Within optB88-vdW on rev-vdW-DF2 geometries, an ordered monolayer of the phosphonic acid C12H27O3P (R-PO(OH)2 → RPO3* + H2, R = dodecyl) on adsorbate-free Co(0001) surface (3.81 × 10¹⁴ molecules/cm², 1 per cell) (remark: this kind of calculation missed its lab check; such changes were mostly too negative; noisy by about 0.05 eV) is found to have a work-function modification Δϕ due to the coating of -0.81 eV.

Within CCSD(T)//ωB97X-D3(BJ), the ionizing collision of an electron with a free CFI<sub>3</sub> molecule producing CFI<sub>2</sub> + I⁺ + 2e is found to have a thermochemical reaction threshold ΔE(0 K) of 12.04 eV.

Within ωB97M-V//ωB97X-D3(BJ), gaseous Ni(EtCp)H (name: (ethylcyclopentadienyl)hydridonickel) (remark: not checked against measurements) is found to have an AIE of 7.59 eV and a VDE (anion) of 1.57 eV.

Within CCSD(T)//ωB97X-D3(BJ), the gas-phase dissociative ionization e⁻ + MeSO3H → SO2(OH)⁺ + CH3 + 2 e⁻ (parent molecule: methanesulfonic acid) (remark: not checked against measurements) is found to have a thermochemical reaction threshold ΔE(0 K) of 12.82 eV.

the gas-phase reaction CuO → Cu + O was studied in r2SCAN-D4//PBE0-D3(BJ) (remark: not checked against measurements), where its enthalpy change for the reaction at 298 K equals 317.9 kJ/mol.

Within rev-vdW-DF2//r2SCAN+rVV10, the removal of one surface atom as SiBr3(g) on initially bare Si0.5Ge0.5(100), with buckled dimers (p(2×2)), after adsorbing 9.8 Br per nm² (1.23 nm² slab cell) (remark: not checked against measurements; a rebuilt layer, which a real surface needn't reach; an upper bound; one random arrangement of the alloy) is found to have a ΔE<sub>removal</sub> at the most favorable site found, with any ligands drawn from the surface of 1.89 eV.

Within r2SCAN + Kubo-Greenwood on PBEsol geometries, a random distribution of C on the Si sublattice of NiSi<sub>2</sub> in #225 (5.8 defects per 100 lattice sites, i.e. 9% of the Si sublattice, static lattice, directionally averaged) (remark: not checked against measurements; over 15% unsure, as the sampled cells differ; many defects may have changed form on relaxing) is found to have an electrical resistivity in the T → 0 limit of 98.3 μΩ cm and a residual resistivity per unit defect concentration of 17 μΩ cm per % of sites.

Within DFT (r2SCAN), wurtzite AlN alloyed with Be and Sn at 25% and 25% of the cation sites, respectively (fully relaxed, single Al<sub>24</sub>Be<sub>12</sub>Sn<sub>12</sub>N<sub>48</sub> SQS) (remark: the same calculation in r2SCAN+rVV10 missed its lab check) is found to have a square of the thickness-mode electromechanical coupling factor k<sub>t</sub> of 6.6 %.

Al–Cl bond cleavage in Al(CH<sub>3</sub>CH(CH<sub>3</sub>)O)Cl<sub>2</sub>* to give Al(CH<sub>3</sub>CH(CH<sub>3</sub>)O)Cl* and Cl* on the Al-terminated γ-TiAl(110) surface was studied in rev-vdW-DF2 (remark: this method puts whole depositions too far uphill), where its ΔE<sub>rxn</sub> (species adsorbed separately) equals 0.28 eV.

the gas-phase silylation reaction Si(OCH<sub>3</sub>)<sub>4</sub> + Si<sub>2</sub>H<sub>6</sub> → CH<sub>3</sub>OSi(OCH<sub>3</sub>)(SiH<sub>3</sub>)OCH<sub>3</sub> + SiH<sub>3</sub>OCH<sub>3</sub> was studied in PBE0-D3(BJ)//ωB97X-D3(BJ) (remark: not checked against measurements), where its H(TS) − H(separated reactants) at 298 K on the singlet (S = 0) surface equals 169.6 kJ/mol.

Within rev-vdW-DF2//r2SCAN+rVV10, tricarbonyl(cycloheptatriene)molybdenum adsorbed on a full inhibitor layer of bis(dimethylamino)dimethylsilane (bound by SiMe2(NMe2)2 + H* → SiC4H12N* + C2H7N; 2.1 per nm²) on amorphous SiO<sub>2</sub> with 4.1 OH per 100 Å² of surface (in-plane cell area 1.45 nm²) (remark: not checked against measurements; one patch of a glass that a learned potential made; the slab has a lower form) is found to have an energy change on adsorption of the intact molecule (negative if bound) of -0.78 eV.

Within r2SCAN + Boltzmann transport with a constant relaxation time, L10 NbIr (crystal structure from r2SCAN) (remark: this method missed its lab check on Hall coefficients for a constant mean free path; the lattice has imaginary phonons at 295 K in one or more functionals) is found to have a low-field ordinary Hall constant at 295 K for a field applied along the a direction (positive if hole-like) of 1.51 ×10⁻¹⁰ m³/C, an initial slope dρ_H/dB of the ordinary Hall resistivity at 295 K for B ∥ c (negative if electron-like) of 0.985 ×10⁻¹⁰ m³/C and an ordinary Hall effect (OHE) coefficient averaged over orientations at 295 K (weak field, negative for electrons) of 1.34 ×10⁻¹⁰ m³/C.

Within DD-PBE0 on HSE06 geometries, the H<sub>i</sub>–H<sub>i</sub> pair in HfSiO<sub>4</sub> in #141 (charge -1, spin 1/2, about C2 symmetry, nucleus: Hf with 8 O at 2.11 to 2.31 Å, 3.1 Å from the atom with the most spin, mean of 2 alike) (remark: this charge is never the stable one; the isotropic part lacks core polarization) is found to have an isotropic component of the ¹⁷⁷Hf hyperfine tensor of 6.92 MHz and a ¹⁷⁷Hf anisotropic hyperfine parameter b (A∥ = a + 2b) of 0.31 MHz.

the gas-phase EI fragmentation BO(OH) + e⁻ → [B(OH)]⁺ + O + 2e⁻ was studied in B2GP-PLYP-D3(BJ)//ωB97X-D3(BJ) (remark: not checked against measurements), where its thermochemical reaction threshold ΔE(0 K) equals 17.25 eV.

P impurity in the Σ5 (001) twist GB of fcc Cu (lowest-energy site, one solute atom per 0.64 nm²) was studied in DFT (r2SCAN), where its distance from the P solute to the nearest Cu atom equals 2.29 angstrom, its P solute charge from Bader analysis equals -0.56 e and its V<sub>Vor</sub>(P solute) equals 11.2 Å^3.

Within LC-ωPBE + transition-state theory with a kT/h prefactor, the •Si≡Si3 defect near the Si<sub>2</sub>N<sub>2</sub>O/Si(001) interface (1.0 Å into the Si from interface 2, total charge 0, reaction: Si• + H2 → Si-H + H) (remark: one path at one site in one model; the released atom ends up bonded, not free; an end point may not be fully relaxed; the path dips below its end; the same calculation in HSE06 missed its lab check) is found to have a log10 of the backward rate constant in s⁻¹, including ZPE correction, at 125 °C of 3.8 and a log10 of the backward rate constant in s⁻¹, including ZPE correction, at 400 °C of 7.8.

Within transition-state theory on ωB97M-V//PBE0-D3(BJ), the gas-phase reaction Rh(allyl)(cod) + NH3 → Rh(NH2)(cod) + propene (cod: 1,5-cyclooctadiene) (remark: not checked against measurements; the saddle lies below the separated products; the barrier from the reactants' complex may be much higher) is found to have a log10(k′/s⁻¹), with k′ the pseudo-first-order rate constant at 100 Pa co-reactant and 200 °C of -7.2, a log10(k′/s⁻¹), with k′ the pseudo-first-order rate constant at 100 Pa co-reactant and 300 °C of -5.6 and a log10(k′/s⁻¹), with k′ the pseudo-first-order rate constant at 100 Pa co-reactant and 400 °C of -4.4.

interstitial hydrogen in a monoclinic ZrO<sub>2</sub>(010) stack between TiN(001) electrodes, enriched by 5.5 O per nm² (in ZrO<sub>2</sub> (monoclinic), d = 7.6 Å from the outer electrode plane at interface 1, 9.2x10^13 cm^-2) was studied in LAK (remark: one site in one model), where its defect charge state q at the Fermi level of the electrode equals 1 e, its electron transfer to the electrode from the defect (QTAIM/Bader), number of electrons equals 0.38 and its Bader charge of the H atom equals 0.58 e.

Within ωB97M-V//ωB97X-D3(BJ), gaseous TaF3Cl2 (name: dichlorotrifluorotantalum) is found to have a Ta(5d) character of the attached electron's orbital at the anion's equilibrium geometry of 68 %, a Cl(3p) character of the attached electron's orbital at the anion's equilibrium geometry of 15 %, a F(2p) character of the attached electron's orbital at the anion's equilibrium geometry of 8 %, a fraction of the relaxed anion's excess-electron orbital outside the occupied free-atom shells of 9 % and an RMS orbital radius of the additional electron in the relaxed negative ion of 1.6 angstrom.

In experiments on IrSi (Pnma), the work function is 5.08 eV (photoemission in UHV). the (011) IrSi surface in #62 (outer planes as cut: Ir2/Ir2/Si2/Si2 at depths of 0.0/0.3/1.1/2.1 Å, axes: 5.6 × 3.3 × 6.3 Å) was studied in optB88-vdW//rev-vdW-DF2 (remark: not checked against measurements), where its workfunction equals 5.34 eV.

o-ScRuSi (after r2SCAN structural relaxation, unit cell with b < a < c) was studied in DFT (r2SCAN), where its a-axis ρ₀λ figure of merit in the constant-mean-free-path approximation equals 24.1 ×10⁻¹⁶ Ω m², its ρλ along the b axis at constant λ equals 9.78 ×10⁻¹⁶ Ω m², its ρ₀λ product along c (constant mean free path approximation) equals 13.0 ×10⁻¹⁶ Ω m² and its ρλ product (constant mean free path, from the direction-averaged conductivity) equals 13.6 ×10⁻¹⁶ Ω m².

Within transition-state theory on HSE06-D3(BJ)//r2SCAN+rVV10, Mo(CO)6 adsorbed on a full inhibitor layer of hexafluoroacetylacetone (enol) (bound by Hhfac + OH* → C5HO2F6* + H2O; 2.7 per nm²), less one molecule per cell, on amorphous Al<sub>2</sub>O<sub>3</sub> with 7.2 OH per 100 Å² of surface (1.11 nm² periodic slab, gas held at 10 Pa) (remark: not checked against measurements; one patch of a glass that a learned potential made; the slab has a lower form; with estimated vibrations) is found to have a log10 θ<sub>eq</sub> of the intact molecule at 250 °C, neglecting reactions of -9.6.

Within ωB97X-D3(BJ), the transition state of the gas-phase reaction CoCp(CO) + C6H5OH → CoH(OC6H5)Cp(CO) (triplet path; second reactant: a molecular model of a phenolic hydroxyl; surface modeled: an oxidised carbon mask, or a resist) is found to have a magnitude of the imaginary vibrational frequency of 926 cm-1, a Hirshfeld fragment charge (first reactant) of 0.21 e and a net unpaired spin population on the atoms from the first reactant of 1.98.

The point defect S<sub>N</sub> in wurtzite AlN in #186 (growth conditions chosen to minimise the dopant's formation energy, chemical potentials of -2.07 eV (S) and -3.26 eV (N) referenced to the elements) was studied in r2SCAN with HSE06 band edges (remark: not converged with the cell's size; not checked against measurements), where its formation energy at the VBM for charge state +1 equals -1.66 eV and its defect formation energy E^f for a mid-gap Fermi level equals 1.14 eV.